## SnMoSe₄ (tin molybdenum selenide) [#10]
DFT-LDA results
ΔE_f: -0.31 eV atom⁻¹

## intermetallic WCu [#166]
DFT (PBEsol) results
volumetric mass density: 14.80 g/cm³
average nearest-neighbor distance ⟨d_NN⟩: 2.676 Å
a: 2.676 Å
unit-cell parameter c: 13.42 Å
mean W-site bond distance (CN = 12): 2.697 Å

## Ga5Al3Se8 [P3m1]
PBEsol+D3(BJ) results
hole conductivity effective mass (directional harmonic mean): 0.335 mₑ

## HfTaSe₄ (hafnium tantalum selenide), free-standing 2D crystal, -3% biaxial strain in its plane
PET-OMat-S (machine-learned potential) results
remark: without LO-TO splitting
top zone-centre optical mode: 253 cm^-1

## α-alane (AlH₃)
DFT (PBE) results
theoretical energy band gap: 2.04 eV
measured: optical gap = 3.72 eV (powder, UV-vis diffuse reflectance absorption edge)

## ordered In₀.₆₂₅Ga₀.₃₇₅Te [#5], +1.6% biaxial strain in the (100) plane
PET-OMAD-S (machine-learned potential) results
average volume per atom: 30.1 Å^3/atom

## intermetallic FePtNi₂ [#65]
RPBE results
density of states within about 0.2 eV of the Fermi energy: 1.017 states/eV per atom
average band velocity magnitude at E_F: 2.809 10⁵ m/s
spin polarisation in the vicinity of the Fermi level: -61.43 %
largest on-site spin moment: 2.957 Bohr magnetons

## K₂Br₃ (potassium bromide) [#167], at 2 GPa
DFT (PBEsol) results
remark: doubtful
density of states within about 0.2 eV of the Fermi energy: 0.648 states/eV per atom